Crystal	Symmetry	Case	measured	Functional	Remark	Result
ordered CsK0.5Rb0.5Se	P-4m2	same cell size and shape as Cs2KRbTe2	-	PBEsol+D3(BJ)	-	theoretical min. direct gap 1.638 eV
BaSe2S	P-421m	ε = -3% along [100], all other strain components zero	-	GGA-PBEsol	-	theoretical min. direct gap 0.944 eV
wurtzite GaN	P63mc	under +6.75% shear between [1-100] and [11-20]	unstrained GaN (P63mc): band gap 3.34 eV	LAK	-	theoretical min. direct gap 2.293 eV
ordered Ge0.5Si0.5O2	Cmmm	biaxial ε∥ = +2%, (001) plane	-	r2SCAN meta-GGA	-	theoretical min. direct gap 3.709 eV
MgGa2Se2Te2	C2	+2% biaxial strain in the (100) plane, other dimensions held	-	DD-RSH-CAM	-	theoretical min. direct gap 2.506 eV
AgScSSe	Cm	biaxial ε∥ = -3%, (010) plane	-	r2SCAN meta-GGA	-	theoretical min. direct gap 1.653 eV
Al2RuHf	F-43m	same cell size and shape as TiRuAl2	-	WC	-	theoretical min. direct gap 0.241 eV
ordered Ga0.2Al0.8Sb	R3m	-	Ga0.2Al0.8Sb (alloy, F-43m): band gap 1.49 eV (300 K, cast ingot, p-type 8.6e17 to 2.8e18 cm-3, optical)	SCAN0	-	theoretical min. direct gap 1.954 eV
Be2HgCd2Te5	R3m	-	-	TPSS	-	theoretical min. direct gap 0.850 eV
BiInO4	Cmmm	-	-	HSE06 hybrid DFT	-	theoretical min. direct gap 0.965 eV; hole eff. mass (directional harmonic avg.) 1.510 m_e
Si2CN4	Aea2	under +2.25% shear between [001] and [100]	-	r2SCAN meta-GGA	-	theoretical min. direct gap 4.961 eV
Sc6YInO12	R-3	-	-	GGA-PBEsol	-	theoretical min. direct gap 4.341 eV
Nb2YK3O8	P-3m1	-	-	B3LYP+SOC	-	theoretical min. direct gap 6.293 eV
CS2	Cmce	at 1.5 GPa	-	HSE06+D3	-	theoretical min. direct gap 3.722 eV
SnPb4Se5	C2/m	-	-	PBE0-1/3+SOC	doubtful: differences from other cells or methods may come from unequal k-meshes, smearings or other settings	theoretical min. direct gap 0.671 eV
2H-CuYO2	-	biaxial ε∥ = +0.5%, (0001) plane	-	DD-PBE0	-	theoretical min. direct gap 4.472 eV
trigonal NbLiO3	-	under +3.6% shear between [0001] and [1-100]	unstrained NbLiO3 (R3c): smallest direct gap 4.3 eV (single crystal, 298 K, direct transition)	r2SCAN meta-GGA	-	theoretical min. direct gap 3.948 eV
Li3PSe4	P-43m	-	-	DFT-LDA	-	theoretical min. direct gap 1.918 eV
Ba4Zr3PbO12	Im-3m	-1.6% uniaxial strain along [111]	-	r2SCANh	-	theoretical min. direct gap 3.905 eV; energy difference ΔE with respect to the unstrained lattice 2.709 meV per atom; σ (uniaxial, tension positive) -3.643 GPa
BaO2	Cmcm	-	-	HSE06 hybrid DFT	-	theoretical min. direct gap 4.421 eV
Y2SnTe4	C2/m	-	-	vdW-DF3-opt1	-	theoretical min. direct gap 0.985 eV
SnAl2CaO6	R3	-	-	HSE06 hybrid DFT	-	theoretical min. direct gap 4.384 eV
ScGaAl2N4	P-42m	-3% uniaxial strain along [001]	-	HSE06 hybrid DFT	-	theoretical min. direct gap 4.682 eV
β-NaFeO2-type ZnGeN2	-	-	band gap 3.2 eV (powder, diffuse reflectance at room temperature)	r2SCAN meta-GGA	-	theoretical min. direct gap 2.296 eV
MgSb2O6	P-31m	-	MgSb2O6 (P42/mnm): optical gap 4.3 eV (powder, optical)	HSE06 hybrid DFT	-	theoretical min. direct gap 4.469 eV
ordered GaP0.25As0.25Sb0.5	I-4	-	-	M06-SX	-	theoretical min. direct gap 1.439 eV
BaSrCa2O2Te2	P3m1	+3.6% biaxial strain in the (0001) plane, other dimensions held	-	mTASK	-	theoretical min. direct gap 4.923 eV
TiBaN2	I-42d	at 20 GPa	-	TASK	-	theoretical min. direct gap 2.864 eV
ordered BeSiP0.5Sb1.5	C2	-	-	HSE06 hybrid DFT	-	theoretical min. direct gap 1.269 eV
ZnGeO3 ilmenite	-	same cell size and shape as ZnTiO3	-	WC	-	theoretical min. direct gap 2.195 eV
PbSrS2	P4/mmm	-	-	ωB97X	-	theoretical min. direct gap 5.304 eV
ordered Cs0.5Rb0.5LiZnO2	C222	-1% uniaxial deformation along [001]	-	r2SCAN meta-GGA	-	theoretical min. direct gap 3.078 eV